Computed values

With PBEsol+DMFT, we obtain for orthorhombic SrMnNiGe2 (F222) (chemically ordered, I-4m2) a largest paramagnetic-state d-shell local moment at long times of 2.903 μ_B and a maximum instantaneous local moment of a d shell of 3.222 μ_B. Calculations on β-HgS (F-43m) with HSE06 yield a calculated energy band gap of 0.38 eV. When HgS (F-43m) is measured, the optical gap is 0.54 eV (film, absorption edge from transmission and reflection). Calculations on Cs2KCrF6 (Fm-3m) with HSEsol yield a K_0 of 41 GPa. With GAM, we obtain for tetragonal Pb2YFe3O8 (P4/mmm) an electronic density of states near the Fermi level (within about 0.4 eV) of 0.278 states/eV per atom, a spin polarization P close to the Fermi level of -50.99 % and a largest single-site spin moment (m_max) of 3.947 μ_B. With PBEsol, we obtain for hexagonal CaPdP (P6_3/mmc) (biaxial ε_∥ = -1%, (10-10) plane) a V/N of 19.2 Å³ per atom. With r²SCAN+D4, we obtain for TlGaSTe (P3m1) (+1% biaxial strain in the (0001) plane) an electronic density of states near the Fermi level (within about 0.2 eV) of 0.076 states/eV per atom. With PET-MAD-S 1.6 (machine-learned potential), we obtain for monoclinic Ba2Au6MgTl5 (Pm) (remark: without LO-TO splitting) a highest optical phonon frequency at Γ of 213 cm-1. With r2SCAN, we obtain for Mg2BiPO6 (Cmcm) (remark: doubtful) a hole effective mass m_h* harmonically averaged over directions of 1.544 m0. Calculations on monoclinic Bi2InO4F (C2/m) (biaxial ε_∥ = -0.8%, (001) plane) with PBEsol yield an E_onset (α = 10 μm⁻¹) of 3.340 eV, a reflectivity at 589 nm of 21.34 %, an index of refraction n for 589 nm light of 2.717, an extinction coefficient k at 589 nm of 0.001, an index of refraction n for 193 nm light of 2.123 and an extinction coefficient k at 193 nm of 1.720. Calculations on rhombohedral PbSrPBr (R3m) with PBEsol yield an enthalpy of formation of -1.15 eV/atom. With PBEsol, we obtain for rhombohedral Mg2Zn2S3Te (R3m) a single-crystal elastic constant C33 of 110.5 GPa, a single-crystal elastic constant C44 of 9.17 GPa, a ν (Hill average) of 0.363, an isotropic aggregate V_P of 4.708 km s⁻¹, a speed of sound (shear waves, polycrystal) of 2.186 km s⁻¹ and a Debye characteristic temperature from elastic data of 257.5 K. With LDA, we obtain for hexagonal ZrOTe (P6_3mc) an electronic density of states near the Fermi level (within about 0.2 eV) of 0.324 states/eV per atom. With LDA, we obtain for C7H5Cl2NO2 (P-1) (remark: doubtful) a m_e* of 3.72 m0. Calculations on tetragonal Zr2VCu3 (P4/mmm) with PBEsol yield a K_0 of 142 GPa. With SevenNet-l3i5 (machine-learned potential), we obtain for tetragonal CrIr2Ni (I-4m2) an enthalpy of formation of -0.13 eV/atom. Calculations on orthorhombic Be2CuScTe4 (Fmm2) with HSE06 yield a V/N of 26.4 Å³ per atom.